Calculated properties

Task: estimate the r²SCAN result for CInMn₃ (space group Pm-3m, cubic).
Answer: cell volume per atom 13.6 Å3/atom

Q: What does optB86b-vdW give for Sb₂Se₂Te (space group R-3m, rhombohedral)?
A: The cell volume per atom is 28.9 Å3/atom.
As measured, Sb2Se2Te (R3m) has a volume of 28.79 Å³/atom (diffraction).

Task: estimate the r²SCAN result for Mo₃O₃₆Sc₁₇W (space group P1, triclinic) (remark: the magnetic order is undecided).
Answer: magnetization M 0.05 μ_B/atom

Q: What does r²SCAN give for Ge₂InY₂ (space group Cmmm, orthorhombic)?
A: The average energy of a set of vacancies is 0.79 eV.

Q: What does r²SCAN give for scandium metaphosphate (space group Cc, monoclinic)?
A: The formation energy from the elements is -2.68 eV per atom.

Task: estimate the r²SCAN result for In₁₂O₂₈RuV₃ (space group Cm, monoclinic).
Answer: largest atomic magnetic moment 1.31 Bohr magnetons, Js 0.00 T and magnetic energy difference ΔE = E_other − EFM (lowest-energy other order) -4 meV per magnetic atom

Q: What does r²SCAN give for FeCoB2 (space group Pmc21)?
A: The mass density is 7.27 g/cm^3, the energy relative to the most stable decomposition products is 41 meV atom⁻¹, the atomisation energy per atom is 5.66 eV per atom and the density of states at the Fermi level is 0.32 per eV per atom.

Q: What does PBE0 give for ordered Sr₀.₇₅Ca₀.₂₅O (space group Pm-3m, cubic)?
A: The theoretical Eg is 5.60 eV.

Q: What does r²SCAN give for Fe₂Si₂Zr (space group I4/mmm, tetragonal)?
A: The shear modulus of elasticity is 82 GPa and the Young's modulus is 210 GPa.

Task: estimate the r²SCAN result for mercuric tellurite (space group P-1, triclinic).
Answer: cell volume per atom 15.9 Å3/atom

Q: What does HSE give for ordered Bi₂Te₁.₅S₁.₅ (space group R3m, rhombohedral)?
A: The theoretical Eg is 0.73 eV.
As measured, Bi2Te1.5S1.5 (alloy, R-3m) has a band gap of 0.2 eV (ARPES at 10-80 K).

Q: What does r²SCAN give for α-trizinc diphosphate?
A: The cell volume per atom is 12.9 Å3/atom.
Measurements on Zn3(PO4)2 (C2/c) find a volume of 12.80 Å³/atom (diffraction).

Q: What does r²SCAN give for NaTl-type InLi?
A: The shear modulus of elasticity is 20 GPa and the Young's modulus is 51 GPa.

Task: estimate the r²SCAN result for PRhTa(210) surface (space group Pnma, orthorhombic).
Answer: surface energy 1.59 J m-2

Q: What does HSE give for O₄TaV (space group I4₁md, tetragonal)?
A: The formation energy from the elements is -2.91 eV per atom.

Q: What does rev-vdW-DF2 give for KS₂Tb (space group R-3m, rhombohedral)?
A: The mass density is 4.25 g/cm^3 and the energy relative to the most stable decomposition products is -175 meV atom⁻¹.

Task: estimate the r2SCAN+rVV10 result for ε-elemental iron (NM calculation).
Answer: theoretical Eg 0.00 eV
Experiment gives Fe (phase not stated) a band gap of 0 eV (a metal, no gap).

Task: estimate the r²SCAN result for half-Heusler yttrium platinum bismuth.
Answer: theoretical Eg 0.00 eV

Q: What does r²SCAN give for Ce₂Co₁₅Ga₂(10-10) surface (space group R-3m, rhombohedral) (remark: perhaps lowered by a distortion)?
A: The surface energy is 1.96 J m-2.

Q: What does r²SCAN give for spinel Dy₂MgSe₄?
A: The mass density is 5.65 g/cm^3 and the energy relative to the most stable decomposition products is 3 meV atom⁻¹.

Task: estimate the G0W0 from r2SCAN, with spin-orbit coupling where it matters, averaged at 300 K, over all directions result for ilmenite-type ZnGeO3 (space group R-3) (start: r²SCAN, carriers: electrons).
Answer: mean effective mass of conduction electrons from one-shot GW 0.27 mₑ

Task: estimate the HSE result for Mg4HgS5 (space group Cmc21).
Answer: theoretical Eg 3.00 eV

Q: What does r²SCAN give for the (107) surface of La3Cu2 (space group I4/mmm)?
A: The surface energy is 0.81 J m-2.

Q: What does rev-vdW-DF2 give for CuSr (space group P6₃/mmc, hexagonal)?
A: The magnetization M is 0.00 μ_B/atom.